DFT results

vdW-DF2 run on Ta₂ZnGa₃ (R3̄m, no. 166) finished: V/N = 16.6 A^3/atom
PET-OMat-S (machine-learned potential) run on ZrCuAl2 (P4/mmm) finished: V/N = 16.4 A^3/atom
r2SCAN+D3(BJ) run on Li₄CuAsBrCl (Imm2, no. 44) finished: V/N = 21.3 A^3/atom
r²SCAN run on Sc₂SnTe (C2/m, no. 12) finished: V/N = 25.8 A^3/atom
HSE run on BeMg₃Te₄ (P4̄3m, no. 215) finished: V/N = 30.5 A^3/atom
GGA-PBEsol run on manganese disilicide (P6₄22, no. 181) finished: V/N = 11.5 A^3/atom
GGA-PBEsol run on Ag₂Ga₂Te₃S (C2, no. 5) finished: V/N = 27.3 A^3/atom
HISS run on V₅Si (Cmmm, no. 65), under an applied pressure of 1.5 GPa finished: V/N = 12.6 A^3/atom
HISS run on AgCuGa₂Se₂Te₂ (C2, no. 5) finished: V/N = 26.0 A^3/atom
r²SCAN run on NbPt₃ (P4/mmm, no. 123) finished: V/N = 15.8 A^3/atom [lab value: NbPt3 (P21/m): volume = 15.35 Å³/atom (diffraction)]
GGA-PBEsol run on MoRu₄Co (R3, no. 146), +1.6% biaxial strain parallel to (0001) finished: V/N = 13.4 A^3/atom
r²SCAN run on Ba₂P (I4₁/amd, no. 141) finished: V/N = 48.9 A^3/atom